DFT results

GGA-PBE predicts that FePtSb [P-62m] (at 2 GPa) has a magnetic moment of 0.86 μB per atom.
GGA-PBEsol predicts that a freestanding sheet of cobalt(II) chloride (CoCl₂) has a magnetic moment of 1.00 μB per atom.
r2SCAN+rVV10 predicts that PtFe [Pm3̄m, No. 221] (remark: not the ground state) has a magnetic moment of 1.80 μB per atom. Measurements on PtFe (P4/mmm) find a saturation moment per atom of 1.7 μB (magnetization).
LDA predicts that Li2FeTe2 [P-4m2] (+1% biaxial strain in the (001) plane, other dimensions held) (remark: not the ground state) has a magnetic moment of 0.80 μB per atom.
WC gives MoTeO₄ [Cmmm, No. 65] a magnetic moment of 0.33 μB per atom.
LDA gives Co₃Au₃Sn₂ [P6̄m2, No. 187] (+3% equibiaxial strain in (0001)) a magnetic moment of 0.33 μB per atom.
PBE+U predicts that cobalt niobate (CoNb₂O₆) [P4₂/mnm, No. 136] has a magnetic moment of 0.33 μB per atom.
AM05 predicts that RuFe₂Pd [P4/mmm, No. 123] (remark: doubtful) has a magnetic moment of 0.00 μB per atom.